First-principles data

N12-SX run on Cs₂VBr₆ (Fm-3m) finished: largest on-site spin moment = 0.977 μ_B
HISS run on PVS4 (P-1) finished: largest on-site spin moment = 1.706 μ_B
r2SCAN+D3(BJ) run on Mg₂VI₆ (P-31m) finished: largest on-site spin moment = 2.780 μ_B
r2SCAN+D3(BJ)-ATM run on KRuO₃ (P2₁/c) finished: largest on-site spin moment = 0.484 μ_B
GGA-PBEsol run on BaOsFeO6 (P312) (remark: doubtful: the run may have ended in a false, metastable or unconverged electronic or spin state) finished: largest on-site spin moment = 1.262 μ_B
r²SCAN run on Sr₄RuMnO₈ (Cmmm) (remark: not the ground state) finished: largest on-site spin moment = 2.894 μ_B
HSE06 run on Ba2HoTaO6 (I4/m) finished: largest on-site spin moment = 3.939 μ_B
HSE06 run on Mn₆FeGaN₂ (Fm-3m) finished: largest on-site spin moment = 3.490 μ_B
WC run on Ba₃NiO₄ (R-3c) finished: largest on-site spin moment = 1.249 μ_B
r²SCAN run on GeCu₂O₄ (Fddd) (remark: not the ground state) finished: largest on-site spin moment = 0.669 μ_B; vs measured: GeCu2O4 (I41/amd): ordered moment = 0.89 μB (for Cu, 2 K, neutron powder diffraction)
TPSSh run on rock-salt SnSe (Fm-3m), hafnium replacing tin, 3.7% Hf-doped finished: largest on-site spin moment = 0.000 μ_B
rMS-RPBEl run on NiRe₂O₈ (P-3m1), freestanding sheet, 1-layer finished: largest on-site spin moment = 1.682 μ_B
r2SCAN+rVV10 run on MnSe₂O₅ (C2/c), (001) slab, thickness t = 5.1 Å finished: largest on-site spin moment = 4.359 μ_B
PBE0 run on Sr₄HgPb₂ (R-3m), lutetium replacing strontium (7-fold site), 1/16 substitution finished: largest on-site spin moment = 0.152 μ_B
HSE06 run on PdNiF₆ (R-3), (11-20) slab, thickness t = 12.3 Å finished: largest on-site spin moment = 1.794 μ_B
GGA-PBEsol run on AmOBr (P4/nmm) finished: largest on-site spin moment = 5.315 μ_B
LAK run on Gd₂O₃, (0001) slab, about 12 Å thick, with sulfur in place of the outermost oxygen finished: largest on-site spin moment = 6.721 μ_B
HLE16 run on BaCoS₂O₈ (R-3) finished: largest on-site spin moment = 2.670 μ_B
GGA-PBEsol run on rock-salt SrO (Fm-3m), As substituting for O, 1 in 16 finished: largest on-site spin moment = 0.311 μ_B
HSE06 run on Pt₃Ni₂Al (Cmmm), (010) slab, thickness t = 5.8 Å (remark: doubtful: the cells may be in different spin or electronic states, so their differences needn't come from the stated change) finished: largest on-site spin moment = 1.477 μ_B
r²SCAN run on Rb₂CrF₅ (P4/mmm) finished: largest on-site spin moment = 2.522 μ_B
r²SCAN run on NiB₂SiO₆ (R-3) finished: largest on-site spin moment = 1.727 μ_B
r²SCAN run on CoCuO₃ (R-3), neutral cobalt-on-copper antisite defect, periodic cell with 40 atoms finished: largest on-site spin moment = 0.849 μ_B
HSE12s run on K₂VCl₃F (Immm), (010) slab, thickness t = 9.8 Å (remark: not the ground state) finished: largest on-site spin moment = 2.447 μ_B